{"formula": "PbZnCd2Se2Te2", "sg": "Cm", "xc": "DFT-PBEsol", "remark": "doubtful", "direction-averaged optical dielectric constant": 9.914, "long-wavelength refractive index n_∞ averaged over polarisation directions": 3.149}
{"formula": "Ni-Sn compound Ni3Sn", "sg": "Pm-3m", "case": "in the Ni3Ga lattice", "xc": "PBEsol+DMFT", "calculated band gap E_g [eV]": 0.0, "expt.": "unstrained Ni3Sn (P63/mmc): band gap 0 eV (a metal, no gap)"}